Computed values

1. SrGaBS₄ [#125]: DFT-r2SCAN (remark: without LO-TO splitting) highest zone-center phonon 633 cm-1
2. Y₂Co₂In [#71]: DFT-PBEsol (remark: without LO-TO splitting) highest zone-center phonon 248 cm-1
3. In4GaAsSb4 [R3m], at 6 GPa: DFT-r2SCAN (remark: without LO-TO splitting) highest zone-center phonon 237 cm-1
4. CrSi₂ [#70], +1% biaxial strain parallel to (001): DFT-PBEsol (remark: without LO-TO splitting) highest zone-center phonon 505 cm-1 [experimental value: CrSi2 (P6222): highest zone-centre phonon 456 cm⁻¹ (the highest Raman-active mode, at 295 K, by Raman spectroscopy, on a single crystal)]
5. BeCd₂O₃ [#44], -1.6% biaxial strain parallel to (001): MACE-MPA-0+D3(BJ) (machine-learned potential) (remark: without LO-TO splitting) highest zone-center phonon 736 cm-1
6. MnIrCoGe [F-43m], at 12 GPa: DFT-PBEsol (remark: without LO-TO splitting) highest zone-center phonon 274 cm-1
7. monoclinic BaBiO₃ [#12], -1% biaxial strain parallel to (001): DFT-PBEsol (remark: without LO-TO splitting) highest zone-center phonon 490 cm-1 [experimental value: unstrained BaBiO3 (monoclinic distorted perovskite, C2/m): highest zone-centre phonon 570 cm⁻¹ (Raman scattering)]
8. Pb₅SSe₃Te [#107], uniaxial strain ε = -0.75% along [001]: DFT-PBEsol (remark: without LO-TO splitting) highest zone-center phonon 190 cm-1
9. ZnIn4As4S [R3m]: DFT-r2SCAN (remark: without LO-TO splitting) highest zone-center phonon 306 cm-1
10. paramontroseite VO₂ [#62]: DFT-PBEsol (remark: without LO-TO splitting) highest zone-center phonon 646 cm-1 [experimental value: VO2 (low-temperature phase, P21/c): highest zone-centre phonon 710 cm⁻¹ (infrared-active, E perpendicular to a_m, infrared spectroscopy)]
11. IrSi2 [Pnnm]: DFT-PBEsol (remark: without LO-TO splitting) highest zone-center phonon 468 cm-1
12. InAl₃P₂As₂ [#160]: DFT-r2SCAN (remark: without LO-TO splitting) highest zone-center phonon 454 cm-1
13. InPbTe [#166]: r2SCAN+rVV10 (remark: without LO-TO splitting) highest zone-center phonon 171 cm-1
14. Hf₃ZrO₈ [#12]: DFT-r2SCAN (remark: without LO-TO splitting) highest zone-center phonon 795 cm-1
15. Ba2Mg4P2SbAs [I4mm]: DFT-PBEsol (remark: without LO-TO splitting) highest zone-center phonon 372 cm-1
16. VWSe₃Te [#156], same cell size and shape as NbWSe₃Te: r2SCAN+D3(BJ) (remark: without LO-TO splitting) highest zone-center phonon 340 cm-1